{"compound": "trigonal Ca₇Ag₁₆MgTe₁₆", "space_group": "P3̄m1", "method": "HSEsol", "calculated E_gap [eV]": 1.22}
{"compound": "mullite-type Bi₂Ga₄O₉", "method": "DD-RSH-CAM with spin-orbit coupling", "calculated E_gap [eV]": 5.01, "experimental value": "band gap 2.75 eV (powder)"}
{"compound": "Rb4AuI3", "space_group": "Cmmm", "method": "r²SCANh", "calculated E_gap [eV]": 4.07}
{"compound": "monoclinic AuO", "space_group": "C2/m", "method": "HSE06 hybrid DFT", "calculated E_gap [eV]": 0.81}
{"compound": "GaGeO3", "space_group": "P-31m", "method": "HSE06 hybrid DFT", "calculated E_gap [eV]": 3.93}
{"compound": "triclinic Co₈AlO₄(PO₄)₃F₄", "space_group": "P1", "method": "r²SCAN+U", "calculated E_gap [eV]": 0.99}
{"compound": "Ag24CrSb7O32", "space_group": "P1", "method": "HSE06 hybrid DFT", "calculated E_gap [eV]": 1.19}
{"compound": "orthorhombic CrUO₄", "space_group": "Pbcn", "method": "HSE06 hybrid DFT", "calculated E_gap [eV]": 3.45}
{"compound": "orthorhombic Mg₃Hg₂Se₅", "space_group": "Imm2", "method": "r²SCAN+rVV10", "calculated E_gap [eV]": 1.39}
{"compound": "triclinic Ba₁₈Sr₃₅MgO₅₄", "space_group": "P1", "method": "HSE06 hybrid DFT", "calculated E_gap [eV]": 4.10}
{"compound": "cuspidine-type La₄Ga₂O₉", "method": "HSE06 hybrid DFT", "calculated E_gap [eV]": 5.35}
{"compound": "Ce2NiAl4Ge2", "space_group": "I4/mmm", "method": "r2SCAN meta-GGA", "calculated E_gap [eV]": 0.00}
{"compound": "orthorhombic BaSm₂Se₄", "space_group": "Pnma", "method": "HSE06 hybrid DFT", "remark": "4f levels left out", "calculated E_gap [eV]": 2.07}
{"compound": "tetragonal Gd₂CoGa₄Ge₂", "space_group": "I4/mmm", "method": "r2SCAN meta-GGA", "calculated E_gap [eV]": 0.00}
{"compound": "monoclinic CuAs₂O₆", "space_group": "C2/m", "method": "r²SCAN+U+rVV10", "calculated E_gap [eV]": 2.03}
{"compound": "orthorhombic Ta₂Pt₃S₈", "space_group": "Pbam", "method": "HSE06 hybrid DFT", "calculated E_gap [eV]": 1.25}